Simulation summary

[HSEsol] In2CuAgNi2 (P3m1), -3% (11-20) biaxial strain: volume = 14.2 Å³/atom
[EAM (force field)] CuPtMo2 (Pmm2): volume = 15.1 Å³/atom
[AM05] Al5In2Sb4As3 (R3m), P = 3 GPa: volume = 26.8 Å³/atom
[PET-MAD-S 1.6 (machine-learned potential)] Pt2Al3 (P-3m1): volume = 16.0 Å³/atom
[PET-OMAD-S (machine-learned potential)] lithium hydride (Fm-3m): volume = 7.8 Å³/atom; vs lab value: volume 8.45 Å³/atom (diffraction)
[DFT (r2SCAN)] InRh3Mg2 (Cmmm), [100] axis strained uniaxially by -0.75%: volume = 15.3 Å³/atom
[hybrid DFT (HSE06)] Ru3Nb2Y (P4/mmm): volume = 17.1 Å³/atom
[DFT (LDA)] TiAu4 (I4/m): volume = 16.2 Å³/atom
[DFT (LDA)] Mg2BaAs2 (C2/m): volume = 25.7 Å³/atom
[TM] Al2Sc6O (Fm-3m): volume = 19.0 Å³/atom
[PET-OMat-S+D3(BJ) (machine-learned potential)] Zn2BeSe2Te (P3m1): volume = 22.3 Å³/atom
[hybrid DFT (HSE06)] Cu3KSe2 (P-3m1): volume = 27.2 Å³/atom
[GAM] IrFe4 (I4/m), [110] axis strained uniaxially by +3%: volume = 13.0 Å³/atom
[PET-OMAD-S (machine-learned potential)] TiTa2VC2 (Pm): volume = 12.6 Å³/atom
[DFT-PBEsol] 21R-carborundum, [1-100] axis strained uniaxially by +1.2%: volume = 10.4 Å³/atom; vs lab value: unstrained SiC (P3m1): volume 10.34 Å³/atom (diffraction)
[vdW-DF2] CuF3 (R-3c), +2.4% biaxial strain in the (10-10) plane: volume = 12.8 Å³/atom